ordered Rb₀.₅Na₀.₅InSi in P4mm; BEEF-vdW; average volume per atom: 30.0 Å3/atom
ZnCs₄Sb₂ in R3̄m; rMGGAC; theoretical band gap: 1.81 eV
Ti2RhC in P63/mmc; AM05 (remark: doubtful: it includes the strain energy of another functional's geometry); formation energy: -0.77 eV atom⁻¹
InAl2As2Sb in Cm; DFT-r2SCAN; formation energy: -0.40 eV atom⁻¹
ordered Sr₀.₅Ca₀.₅Ag in Amm2; PET-OMat-S (machine-learned potential); formation energy: -0.33 eV atom⁻¹
ordered Ba₀.₅Ca₀.₅N₂ in C2; PET-OMat-S (machine-learned potential); average volume per atom: 16.1 Å3/atom
cubic potassium tantalum oxide, +1.5% uniaxial strain along [110]; PET-OMat-S (machine-learned potential); average volume per atom: 13.2 Å3/atom [observed: unstrained KTaO3 (Pm-3m): volume 12.69 Å³/atom (298 K, diffraction)]
LaZrTaO6 in P-31c; DFT (LDA) (remark: doubtful: it includes the strain energy of another functional's geometry); formation energy: -3.63 eV atom⁻¹